Computed values

We ran r²SCAN on rhombohedral Y5Ti3N8 [R-3m, no. 166] and found that its E_form is -1.81 eV/atom.
We ran r²SCAN on cubic gadolinia and found that its E_form is -3.72 eV/atom. Experiment gives Gd2O3 (Ia-3) a formation enthalpy of -433.9 kcal/mol (body-centred cubic, 298.15 K).
When monoclinic NaCaBe2(BO3)2F [Cc, no. 9] is calculated with r²SCAN, the E_form is -2.94 eV/atom.
When tetragonal Sc2Ru [I4/mcm, no. 140] is calculated with r²SCAN, the E_form is -0.44 eV/atom.
When orthorhombic Y2Ir2Ge [Immm, no. 71] is calculated with r²SCAN, the E_form is -0.92 eV/atom.
When triclinic LiSn(PO4)(OH) [P-1, no. 2] is calculated with r²SCAN, the E_form is -1.98 eV/atom.
We ran r²SCAN+U on Mn2FeTaO6 [R3] and found that its E_form is -2.37 eV/atom.
When tetragonal TaVO4 [I4_1md, no. 109] is calculated with r²SCAN+U, the E_form is -2.96 eV/atom.
We ran r²SCAN on CaIF [P4/nmm] and found that its E_form is -3.06 eV/atom.
When lepidocrocite (FeO2H) [Cmcm] is calculated with r²SCAN+U+rVV10, the E_form is -1.43 eV/atom. Experiment gives it a formation enthalpy of -549.6 kJ/mol (powder, 298.15 K, acid-solution calorimetry).
When α-dicobalt silicide is calculated with r²SCAN, the E_form is -0.32 eV/atom. Measurements on it find a formation enthalpy of -27.6 kcal/mol (Co2Si type, orthorhombic).
We ran r²SCAN+U on trigonal SrMnSeO6 [P312, no. 149] and found that its E_form is -1.83 eV/atom.
When akimotoite (magnesium metasilicate) is calculated with r²SCAN, the E_form is -2.96 eV/atom. When it is measured, the formation enthalpy is -1509 kJ/mol, or -3.128 eV/atom (akimotoite, 298 K).
We ran r²SCAN+U on Li4Y3VO8 [C2] and found that its E_form is -3.00 eV/atom.
We ran r²SCAN on hexagonal ZnTi3N2 [P6_3/mmc, no. 194] and found that its E_form is -1.40 eV/atom.
We ran r²SCAN on orthorhombic Sr3OTe2 [Pnma, no. 62] and found that its E_form is -2.30 eV/atom.
We ran r²SCAN on monoclinic Na2RuO3 [C2/m, no. 12] and found that its E_form is -1.53 eV/atom.
We ran r²SCAN on cubic Y3AlN [Pm-3m, no. 221] and found that its E_form is -1.06 eV/atom.
We ran r²SCAN on tetragonal tantalum borate [I4_1/amd, no. 141] and found that its E_form is -2.93 eV/atom.
We ran HSE06 on corundum-type vanadium(III) oxide and found that its E_form is -2.77 eV/atom. As measured, it has a formation enthalpy of -296 kcal/mol, or -2.57 eV/atom (298 K).
When monoclinic Tm2IrGa3 [Cm, no. 8] is calculated with r²SCAN, the E_form is -0.84 eV/atom.
When trigonal ZrCu2P2 [P-3m1, no. 164] is calculated with r²SCAN, the E_form is -0.78 eV/atom.
We ran r²SCAN on orthorhombic zinc tetraborate [Cmcm, no. 63] and found that its E_form is -2.42 eV/atom.
When tetragonal Fe3B2 [P4/mbm, no. 127] is calculated with revTPSS, the E_form is -0.35 eV/atom.
We ran HSE06 on triclinic tetravanadium heptoxide [P-1, no. 2] and found that its E_form is -2.68 eV/atom. In experiments on it, the formation enthalpy is -2657 kJ/mol, or -2.503 eV/atom (298 K).
When Bi2NiO6 [P-31m] is calculated with r²SCAN+U, the E_form is -0.93 eV/atom.
We ran r²SCAN on Laves phase Ti2Ni3Si and found that its E_form is -0.64 eV/atom.
When monoclinic Ba6Y2Al4O15 [P2/c, no. 13] is calculated with r²SCAN, the E_form is -3.33 eV/atom.
When orthorhombic rubidium tetrathiomolybdate [Pnma, no. 62] is calculated with r²SCAN+rVV10, the E_form is -1.14 eV/atom.
When rhombohedral BiScTe3 [R3m, no. 160] is calculated with r²SCAN+rVV10, the E_form is -0.83 eV/atom.
We ran r²SCAN on cubic La12Co6Te [Im-3, no. 204] and found that its E_form is -0.17 eV/atom.
We ran r²SCAN+rVV10 on monoclinic HfSe2S [P2_1/m, no. 11] and found that its E_form is -1.27 eV/atom.